Simulation summary

[PBE] δ′-LiAl3 (Pm-3m): frequency of the highest optical mode at Γ in the computed cell = 366.8 1/cm, ν_H = 0.255, aggregate compressional wave velocity V_P = 7.167 km/s, speed of sound (shear waves, polycrystal) = 4.112 km/s, Debye temperature from elastic wave velocities = 536.1 K
[PBEsol] fcc metallic lead: frequency of the highest optical mode at Γ in the computed cell = 69.17 1/cm
[PBE] NaH (Fm-3m): frequency of the highest optical mode at Γ in the computed cell = 839.5 1/cm, ν_H = 0.175, aggregate compressional wave velocity V_P = 5.901 km/s, speed of sound (shear waves, polycrystal) = 3.702 km/s, Debye temperature from elastic wave velocities = 501.9 K
[PET-OMAD-S (machine-learned potential)] trigonal Ni2RuAl3 (#164): frequency of the highest optical mode at Γ in the computed cell = 360.1 1/cm, mixing enthalpy with respect to Pm-3m RuAl and Pm-3m NiAl = -1.882 meV per atom
[PBEsol] Rh (Fm-3m): frequency of the highest optical mode at Γ in the computed cell = 240.1 1/cm, ν_H = 0.248, aggregate compressional wave velocity V_P = 6.514 km/s, speed of sound (shear waves, polycrystal) = 3.771 km/s, Debye temperature from elastic wave velocities = 523.4 K; vs experiment: Poisson's ratio = 0.26 (polycrystal, 295 K), longitudinal speed of sound = 6190 m/s (fcc, 293 K), transverse speed of sound = 3465 m/s (polycrystal, 293 K), Debye temperature = 480 K (0 K)
[PET-OMAD-S (machine-learned potential)] trigonal La3Zn2Ag (#164): frequency of the highest optical mode at Γ in the computed cell = 115.3 1/cm, mixing enthalpy with respect to Pm-3m LaZn and Pm-3m LaAg = 5.346 meV per atom
[PET-OMat-S (machine-learned potential)] cubic Nb6GaSn (#200): frequency of the highest optical mode at Γ in the computed cell = 192.3 1/cm
[PBEsol] SrCa3S4 (Pm-3m): frequency of the highest optical mode at Γ in the computed cell = 267.7 1/cm, mixing enthalpy with respect to Fm-3m SrS and Fm-3m CaS = 24.20 meV per atom
[PBEsol] tetragonal calcium magnesium oxide (#123): frequency of the highest optical mode at Γ in the computed cell = 498.5 1/cm, mixing enthalpy with respect to Fm-3m CaO and Fm-3m MgO = 146.9 meV per atom
[PBEsol] bcc strontium: frequency of the highest optical mode at Γ in the computed cell = 107.9 1/cm, ν_H = 0.266; vs experiment: Sr (fcc, Fm-3m): Poisson's ratio = 0.28 (polycrystal, derived from measured elastic moduli)
[PBE] cubic ordered K1.25Na0.75O (#215): frequency of the highest optical mode at Γ in the computed cell = 333.6 1/cm
[PBEsol] CuAu-ordered In0.5Ga0.5Sb (#115): frequency of the highest optical mode at Γ in the computed cell = 200.1 1/cm, mixing enthalpy with respect to F-43m GaSb and F-43m InSb = 15.05 meV per atom
[PBEsol] monoclinic FeSeS (#10), superlattice with 1/1 periodicity: frequency of the highest optical mode at Γ in the computed cell = 415.4 1/cm, directionally averaged hole effective mass (harmonic mean) = 0.708 m₀, G_H = 112.7 GPa, VRH Young's modulus = 269.9 GPa, ν_H = 0.198, aggregate compressional wave velocity V_P = 6.883 km/s